formula, symmetry, case, method, remark, result, lab value
monoclinic Y2GeSiO7, "Cm, #8", under biaxial strain of -1.5% in the (010) plane, DFT-PBE, doubtful, hole effective mass mh* harmonically averaged over directions 3.284 m_e, -
hcp Tc, P63/mmc, -, MACE-MPA-0 (machine-learned potential), -, volume per atom 14.7 Å³ per atom, volume 14.30 Å³/atom (diffraction)
orthorhombic bismuth selenide (Bi2Se3), "Pnma, #62", under biaxial strain of -4.5% in the (010) plane, HSEsol, -, calculated bandgap 1.00 eV, "unstrained Bi2Se3 (tetradymite, R-3m): band gap 0.27 eV (298 K)"
yellow-phase cesium lead iodide, -, -, HSE06@PBE, -, calculated min. direct gap 3.156 eV, -